A (0001) slab of Rh₇Pt₂ (P3̄1m) (film thickness 13.2 Å) was studied in DFT-PBEsol, where its surface formation energy equals 2.56 J m-2.
N substituting for O (site 8 of 8) in HfTiSi2O8 (Pm) (1 in 32) was studied in DFT (r2SCAN), where its calculated maximum bandgap in the neighbourhood of the Fermi energy equals 1.704 eV and its calculated E_gap (HOMO-LUMO) equals 1.704 eV.
A neutral Zn-on-Mg antisite defect (Zn_Mg) (next to 1 Au, 3 Mg and 12 Zn) in Mg₃AuZn₈ (Cm) (periodic cell with 36 atoms) was studied in DFT-PBEsol, where its DOS within ~0.4 eV of EF equals 0.239 states/eV per atom.
Within hybrid DFT (HSE06), NaLiBeGeSe₄ (I4̄) (remark: doubtful: the cell and its end members may not have kept one structure) is found to have a mixing enthalpy with respect to I4̄ Na₂BeGeSe₄ and I4̄ Li₂BeGeSe₄ of 11.90 meV per atom.
InAl2As3 (Pmn21) was studied in PBEsol+D3 (remark: doubtful: it includes the strain energy of another functional's geometry), where its heat of formation equals -0.36 eV per atom.
A (0001) slab of Co₂Pt₃Ni (P3̄m1) (film thickness 12.9 Å) was studied in DFT (r2SCAN), where its total magnetic moment per atom equals 0.96 μB per atom.
Within r2SCAN+D3(BJ)-ATM, substitutional Au on the Mg site (Au_Mg) in MgTiF₆ (Fm3̄m) (1 out of 8) is found to have a substitution energy E_sub of 9.31 eV.
In the lab, TaPO5 (P21/c) shows a volume of 14.08 Å³/atom (diffraction). Within optB88-vdW, TaPO₅ (P4/nmm) is found to have an atomic volume of 12.0 Å³ per atom.
Within hybrid DFT (HSE06), a (100) slab of ZrIr₂In (I4/mmm) (film thickness 6.4 Å) is found to have a DOS within ~0.2 eV of EF of 0.646 states/eV per atom.
TbZrSb (I4/mmm) was studied in DFT (r2SCAN), where its total magnetic moment per atom equals 2.23 μB per atom.
Within DFT-PBEsol, ScCoTiSi₂ (C2/m) is found to have a heat of formation of -0.86 eV per atom.
Substitutional Mn on the Cr site (Mn_Cr) in Sc₂CrH₆ (Fm3̄m) (1 out of 4) was studied in hybrid DFT (HSE06), where its calculated E_gap (HOMO-LUMO) equals 0.000 eV.
Sn substituting for Si in Sr3Al2Si2 (Immm) (10% Sn) was studied in OFR2, where its DOS within ~0.4 eV of EF equals 0.325 states/eV per atom.
Within DFT (r2SCAN), a (110) slab of Heusler MnPd₂In (film thickness 8.9 Å) is found to have a total magnetic moment per atom of 1.15 μB per atom.
Within HSE06+D3(BJ), Zn substituting for Ga in GaAlTe2 (P-6m2) (1 in 8) (remark: doubtful: it includes the strain energy of another functional's geometry) is found to have a substitution energy E_sub of 0.60 eV.
Within hybrid DFT (HSE06), substitutional N on the O site (N_O) (site 4 of 4) in Ba₂V₅O₉ (P4/mmm) (1 out of 18) is found to have a substitution energy E_sub of 3.14 eV.
A neutral Zr-on-Co antisite defect (Zr_Co) in Zr₄CoCu₃ (Pmm2) (32-atom supercell, elemental reference states) was studied in DFT (LDA) (remark: doubtful: it includes the strain energy of another functional's geometry), where its defect formation energy equals 1.14 eV.
Within PET-OMat-S (machine-learned potential), substitutional Cd on the In site (Cd_In) (site 1 of 2) in ScInO₃ (R3) (1 out of 8) is found to have a substitution energy E_sub of 2.36 eV.
Within DFT (LDA), a (010)-oriented film of TaPt₂Si₃ (thickness: approx. 9 Å, indexing: ordered cell) is found to have a DOS within ~0.2 eV of EF of 0.423 states/eV per atom.
Within hybrid DFT (HSE06), a (100) slab of CaSnS₂ (P4/nmm) (film thickness 8.1 Å) is found to have a calculated VBM–CBM gap of 1.93 eV.
Within DFT (r2SCAN), substitutional Pb on the Sn site (Pb_Sn) in LaAg₄Sn (F4̄3m) (25% Pb doping) is found to have a lattice constant a of 8.042 angstrom, a mean distance between the dopant and its 16 nearest neighbours of 3.380 angstrom and a ΔV/V (per-atom volumes) of 0.616 %.
Substitutional Ta on the Hf site (Ta_Hf) in AlB2-type HfB₂ (1 out of 8) was studied in DFT-PBEsol, where its substitution energy E_sub equals 1.01 eV.
Within optB88-vdW, a (110) slab of CoV (Pm3̄m) (film thickness 10.1 Å) is found to have a total magnetic moment per atom of 0.60 μB per atom.
Mg₅CdGa₂ (Amm2) was studied in DFT-PBEsol, where its heat of formation equals -0.10 eV per atom.
Within DFT-PBEsol, the neutral Y vacancy (V_Y) in YB (Cmcm) (periodic cell with 36 atoms) is found to have a DOS within ~0.4 eV of EF of 0.648 states/eV per atom.
A (101̄0) slab of rhombohedral NaN₃ (film thickness 5.3 Å) was studied in DFT (LDA), where its E_vac − E_CBM equals 2.38 eV.
Within BEEF-vdW, a (112̄0) slab of Mn₂Rh₃Ge (P3̄m1) (film thickness 8.5 Å) is found to have a total magnetic moment per atom of 1.44 μB per atom.
As measured, GeS (Pnma) has an electron affinity of 4.11 eV (photoemission ionisation energy minus band gap). A free-standing 2D crystal of GeS (P6₃mc) (3-layer slab) was studied in HISS (remark: doubtful), where its E_vac − E_CBM equals 6.29 eV.
V2MoGe2 (P4/mbm) was studied in hybrid DFT (HSE06), where its elastic stiffness coefficient c33 equals 293.4 GPa, its elastic stiffness coefficient c44 equals 123.2 GPa, its Poisson's ratio (Voigt–Reuss–Hill average) equals 0.280, its speed of sound (longitudinal, polycrystalline) equals 6.552 km s⁻¹, its transverse acoustic velocity vT in polycrystalline form equals 3.624 km s⁻¹ and its θD from the mean sound velocity equals 497.1 K.
Within HSEsol, a (110) slab of Fe₆PtPdNi₂ (P4mm) (film thickness 5.6 Å) is found to have a total magnetic moment per atom of 2.15 μB per atom.
Within DFT (LDA), the (010) surface of Sc3NiCu2 (Cmmm) (13.4 Å film) (remark: doubtful: it includes the strain energy of another functional's geometry) is found to have a surface formation energy of 1.49 J m-2.
Measurements on undoped Hf3N4 (I-43d) find a band gap of 1.8 eV (at an unstated temperature, by x-ray absorption and emission). Li substituting for Hf in cubic Hf3N4 (I-43d) (1 in 12) was studied in optB88-vdW, where its calculated maximum bandgap in the neighbourhood of the Fermi energy equals 1.421 eV and its calculated E_gap (HOMO-LUMO) equals 0.000 eV.